With PBEsol, we obtain for Co₂PtNiAl₄ (space group P4/mmm) a unit-cell parameter a of 2.814 angstrom, a unit-cell edge length c of 12.26 angstrom, a density of 8.201 g cm⁻³, a mean NN distance of 2.484 angstrom and a minimum distance between any two atoms of 2.453 angstrom.
With PBEsol, we obtain for the MnCoS₂ (112̄0) surface (space group R3̄m) (thickness t = 3.4 Å) (remark: doubtful) a surface energy per unit area of 0.44 J/m^2.
Calculations on a nanosheet of GeSb₂S₂Te₂ (space group R3m) (2-layer-thick film) with HSEsol (remark: doubtful: the step to a band edge, which was taken from another method's bands, may not hold here) yield an electron affinity χ of 4.14 eV.
With LDA, we obtain for Sn incorporated on the Ta sublattice (SnTa) in Cu₂AgTaSe₄ (space group P4̄2m) (site fraction 1/4) a theoretical largest Eg near the Fermi energy of 1.220 eV and a theoretical energy gap between occupied and unoccupied states of 0.000 eV.
Calculations on ordered As₂S₁.₅Se₁.₅ (space group Cm) with PBE+D3(BJ) yield a lowest q = 0 optical phonon frequency ν_opt (minus sign if imaginary) of 56.12 cm-1.
As measured, Sb2Se3 (Pnma) has an electron affinity of 4.15 eV. With LDA, we obtain for a nanosheet of rhombohedral Sb₂Se₃ (2-layer-thick film) an electron affinity χ of 5.06 eV.
With PBEsol, we obtain for the Na₃Ag₂Cl₅ (010) surface (space group Immm) (thickness t = 8.3 Å) a VBM depth below vacuum of 5.13 eV.
Measurements on MgGeO3 (phase not stated) find a formation enthalpy of -1208.3 kJ/mol (298 K). With PBE, we obtain for MgGeO3 (space group C2/m) an E_f of -2.18 eV atom⁻¹.
With PBE, we obtain for a neutral Li interstitial in rutile GeO2 (space group P42/mnm) (24-atom cell) a maximum atomic displacement in the host lattice of 0.115 angstrom.
With PBEsol, we obtain for a neutral In-on-Al antisite (site 1 of 2) in ScInAl2N4 (space group P2/m) (32-atom cell) a mean radial shift ⟨Δr⟩ of the defect's first neighbours (negative if inward) of 0.121 angstrom and a maximum atomic displacement in the host lattice of 0.122 angstrom.
When HfO2 (phase not stated) is measured, the electron affinity is 2.5 eV. With PBEsol, we obtain for the (100) surface of HfO2 (space group P42/nmc) (9.0 Å film) an electron affinity χ of 1.95 eV.
Experiment gives ScAg2Al (Fm-3m) a = 6.564 Å (diffraction). Calculations on ScAg₂Al (space group Fm3̄m) with PBEsol yield a unit-cell parameter a of 6.510 angstrom, a density of 6.927 g cm⁻³, a mean NN distance of 2.819 angstrom and a minimum distance between any two atoms of 2.819 angstrom.
Experiment gives bulk Ga2O3 (β, C2/m) an optical gap of 4.7 eV (single crystal, (100) face, UV transmission). With RPBE, we obtain for the beta-Ga₂O₃ (100) surface (space group C2/m) (thickness t = 18.2 Å) a theoretical energy band gap of 2.05 eV.
Calculations on a sheet of W2SSe3 (space group P2/m) (2 layers) with GLLB-SC yield a theoretical energy band gap of 1.96 eV.
With PBE, we obtain for the CsTlClI (110) surface (space group P4mm) (thickness t = 7.0 Å) a VBM depth below vacuum of 5.03 eV.
As measured, PbTiO3 (P4mm) has a = 3.898, c = 4.151 Å (macedonite) and a density of 7.999 g/cm³ (tetragonal, single crystal). Calculations on tetragonal PbTiO3 (space group P4mm) with PBEsol yield a unit-cell parameter a of 3.875 angstrom, a unit-cell edge length c of 4.190 angstrom, a density of 7.997 g cm⁻³, a mean NN distance of 1.999 angstrom and a mean nearest-neighbour (NN) distance of lead for a coordination number of 8 of 2.645 angstrom.
Calculations on a sheet of VSnS4 (space group P2/m) (2 layers) with LDA yield a density of states within about 0.2 eV of the Fermi energy of 0.459 states/eV per atom, a spin polarisation of the electronic states near the Fermi level of 35.88 % and a largest on-site spin moment of 0.530 μ_B.
As measured, BP (zinc blende, F-43m) has a band gap of 1.97 eV (single crystal, 298 K, indirect, electroluminescence). With PBE, we obtain for wurtzite BP a theoretical largest Eg near the Fermi energy of 1.064 eV and a theoretical energy gap between occupied and unoccupied states of 1.064 eV.
With LDA, we obtain for the TiSe (100) surface (space group Pnma) (thickness t = 12.8 Å) a vacuum work function of 4.97 eV.
In the lab, Rb2O (Fm-3m) shows a volume of 25.52 Å³/atom (diffraction). With PBEsol, we obtain for antifluorite Rb₂O a mean atomic volume of 25.1 Å³ per atom.
With PBE, we obtain for a neutral Si vacancy (site 2 of 4) in TiNbSi4 (space group Amm2) (30-atom cell) a density of states within about 0.4 eV of the Fermi energy of 0.335 states/eV per atom.
With PBEsol, we obtain for the CdMgSSe (112̄0) surface (space group R3m) (thickness t = 6.2 Å) a mean NN distance of 2.459 angstrom, a vertical distance between the film's topmost and bottommost nuclei of 4.685 angstrom and a minimum distance between any two atoms of 2.381 angstrom.
With PET-MAD-S 1.6 (machine-learned potential), we obtain for the RhNiAs (100) surface (space group P4/nmm) (thickness t = 3.6 Å) a surface energy per unit area of 1.50 J/m^2.
Calculations on a (0001) film of Ru2Ir (about 13 Å thick ({111} on the underlying cubic axes), with Fe for the outermost Ru) with PBEsol yield a vacuum work function of 4.67 eV.
With WC, we obtain for In2Ga3P5 (space group Imm2) a hole eff. mass (directional harmonic avg.) of 0.162 m₀.
Calculations on the KO₄Br (001) surface (space group I4₁/a) (thickness t = 13.0 Å) with PBEsol (remark: doubtful) yield a minimum distance between any two atoms of 1.651 angstrom.
Calculations on neutral interstitial H (Hᵢ) in ScN (space group I4/mmm) (biaxially strained by +1.6% in the (001) plane, cell of 32 atoms) with WC yield a density of states within about 0.4 eV of the Fermi energy of 0.070 states/eV per atom.
Calculations on a neutral B vacancy (VB) in SrB₆ (space group Pm3̄m) (B-rich limit, 56-atom supercell) with optB88-vdW (remark: doubtful: it includes the strain energy of another functional's geometry) yield an E_form of 4.56 eV.
In experiments on Zn (P63/mmc), the volume is 15.21 Å³/atom (diffraction). Calculations on Zn (space group Fm-3m) with PET-OMat-S (machine-learned potential) yield a mean atomic volume of 15.2 Å³ per atom.
Calculations on Y incorporated on the Ti sublattice (YTi) (site 3 of 3) in Be₄HfTi₃Si₄ (space group P2/m) (site fraction 1/6) with PBEsol yield a unit-cell parameter a of 6.389 angstrom, a b lattice parameter of 3.695 angstrom, a unit-cell edge length c of 6.781 angstrom, a mean distance between the dopant and its 12 nearest neighbours of 2.762 angstrom and a ΔV_atom/V_atom of 4.379 %.
With r2SCAN, we obtain for Pd incorporated on the Au sublattice (PdAu) (next to 2 Ag and 10 Au) in AgAu₇ (space group Fm3̄m) (site fraction 1/28) a unit-cell parameter a of 8.229 angstrom, a mean distance between the dopant and its 12 nearest neighbours of 2.888 angstrom and a ΔV_atom/V_atom of -0.590 %.
With LDA, we obtain for Zr5SiSb3 (space group P63/mcm) an E_f of -0.92 eV atom⁻¹.